KHTe2O6F2 in P1 by HSE06 -> theoretical band gap 4.48 eV
Ba8Ta16PoO23(PO4)16 in C2 by HSE06 -> theoretical band gap 2.29 eV
MgTiN2 in Pnma by HSE06 -> theoretical band gap 1.65 eV
AgBiOS in P4/nmm by HSE06 -> theoretical band gap 1.37 eV [measured: band gap 1.5 eV (tetragonal ZrSiCuAs type, powder, diffuse reflectance UV-Vis)]
NaCa3Sn8P8 in R-3m by r2SCAN -> theoretical band gap 0.00 eV
AlPaO4 in I41/amd by r2SCAN -> theoretical band gap 3.20 eV
3R-NbS2 by HSE06 -> theoretical band gap 0.59 eV [measured: NbS2 (P63/mmc): band gap 0 eV (a metal, no gap)]
HfVGe in I4/mmm by r2SCAN -> theoretical band gap 0.00 eV
WTeS in P63mc by HSE06 -> theoretical band gap 1.19 eV
BaCa11Si4Se10 in P21/m by r2SCAN -> theoretical band gap 0.93 eV
ordered Mg0.5Hg0.5Te in P-4m2 by HSE06 with spin-orbit coupling -> theoretical band gap 1.13 eV
ScGaO3 in C2/m by HSE06 -> theoretical band gap 5.33 eV
ordered In0.5Al0.5N in Pna21 by HSE06 -> theoretical band gap 2.81 eV [measured: In0.5Al0.5N (alloy, wurtzite, P63mc): optical gap 2.56 eV (film, sputtered on sapphire, degenerate n-type 10^20-10^21 cm-3, Burstein-Moss shifted)]
Al2Ge2O7 in C2/c by HSE06 -> theoretical band gap 5.62 eV
ordered AgInSe1.5S0.5 in C2 by HSE06 -> theoretical band gap 1.17 eV
MgFeSi2N4 in P21 by HSE06 -> theoretical band gap 3.68 eV
ordered CaTe0.2Se0.8 in R-3m by HSE06 -> theoretical band gap 2.23 eV
CsPtGa2 in R-3m by r2SCAN -> theoretical band gap 0.00 eV
ZrV2O7 in Pa-3 by G0W0 with spin-orbit coupling -> theoretical band gap 4.65 eV [measured: optical gap 2.05 eV (ceramic, 298 K, UV-vis absorption)]
Zn4GaAl5S12 in P3m1 by HSE06 -> theoretical band gap 0.00 eV
YSc3O6 in Ia-3 by HSE06 -> theoretical band gap 5.41 eV
GdMgZn2N16H32Cl8 in C2/m by r2SCAN+rVV10 -> theoretical band gap 0.52 eV
NdZnAsO in R-3m by HSE06 (remark: 4f levels left out) -> theoretical band gap 1.60 eV [measured: NdZnAsO (P4/nmm): optical gap 1.9 eV (roughly, at an unstated temperature, by optical measurement)]
CuZnAl2Si3BN8 in Pc by HSE06 -> theoretical band gap 4.14 eV
La3CNCl2 in R3m by HSE06 -> theoretical band gap 0.84 eV
Zn5S3F4 in P-4m2 by HSE06 -> theoretical band gap 4.12 eV
Mg7Ge9O24 in P2 by an optimally tuned hybrid with spin-orbit coupling -> theoretical band gap 4.11 eV
Na5ErMo4O16 in I41/a by GW (G0W0 from r2SCAN) (remark: 4f levels left out) -> theoretical band gap 6.45 eV
CdSeS in Pmn21 by G0W0 with spin-orbit coupling -> theoretical band gap 1.43 eV
SiSe in Cmc21 by HSE06 -> theoretical band gap 1.02 eV
SnS in Ama2 by r2SCAN+rVV10 -> theoretical band gap 0.44 eV [measured: SnS (orthorhombic, Pnma): band gap 1.1 eV (approximate)]
SrLaAlO4 in Cmcm by HSE06 -> theoretical band gap 4.60 eV